First-principles data

formula	space group	system	lab value	theory	remark	result
K-doped SnS (10^18.8 cm⁻³) grown at 300 °C with an anion share of 0.7	-	-	-	HSE (33% exact exchange) with charged-cell correction	-	acceptor ionisation energy 0.00140 eV
NaAlC	P4/nmm	-	-	DFT-r2SCAN	-	surface energy weighted by Wulff facet area fractions 0.72 J/m2; dominant facet family's share of the equilibrium crystal shape (ECS) area 49 %; Wulff shape flatness 2.71; elongation of the equilibrium crystal habit 1; equilibrium morphology sphericity 0.78; E_f of a 5 nm nanoparticle 0.149 eV per atom
PtPdSi3	No. 186	-	-	DFT-r2SCAN	-	V/N 15.9 Å^3/atom
CoSi2 in the type-B orientation on silicon with a substrate doping of 3 × 10²⁰ cm⁻³	-	-	-	our DFT code (r2SCAN)	-	Φ_Bn 0.544 eV; E_F depth into the slab bands 0.00 eV; log₁₀ ρ_c (p-type) -8.94 Ω cm²
c-boron phosphide	-	-	BP (F-43m): smallest direct gap = 4.25 eV (film, photo- and electroreflectance)	G₀W₀@r2SCAN	-	lowest direct QP gap from one-shot GW starting from r2SCAN 4.52 eV; difference between the direct and fundamental band gaps (G0W0 from r2SCAN) 2.38 eV
SrCl2·2H2O	C2/c	-	-	r2SCAN+rVV10	-	computed direct band gap 5.89 eV
VSbO5	No. 15	-	-	r2SCAN+rVV10	-	density ρ 4.25 g/cm3; energy relative to the most stable decomposition products -15 meV/atom; E_coh 5.15 eV per atom
titanium diphosphide (TiP2)	No. 62	(2 1 0) slab, same orientation, cut at a different position	-	DFT-r2SCAN	-	E_vac − E_F 4.77 eV
La8Sb7	No. 225	-	-	DFT-r2SCAN	-	enthalpy of formation -1.39 eV per atom
Ni4LaB	No. 191	-	-	DFT-r2SCAN	-	density ρ 8.27 g/cm3; energy relative to the most stable decomposition products -1 meV/atom; E_coh 5.15 eV per atom; DOS at E_F 0.43 per eV per atom
magnesium-doped InP with a dopant concentration of 10^19.25 cm⁻³, grown at 1000 °C with anion share 0.65 and a hydrogen partial pressure of 10^0 bar	-	-	-	VASP (PBEsol with hybrid band edges)	-	log10 p (cm^-3) 18.35; base-10 logarithm of the equilibrium solubility in cm⁻³ 19.32; chemical potential excess over saturation -0.0130 eV
Hg2SrF6	No. 71	element: F, temperature: 800, vacancies: 0	-	PET-MAD corrected by r2SCAN, by classical dynamics	the mean slope of a curved Arrhenius plot	F diffusion activation energy E_a (pristine crystal, MD with a DFT-corrected MLIP) 0.51 eV